C6H18F4O2P2Si (P21/c): calculated and measured properties

### Volume
| source | value | notes |
|---|---|---|
| expt. | 9.30 Å³/atom | 120 K, diffraction |
| r²SCAN+rVV10 | 8.77 Å³/atom | calculated |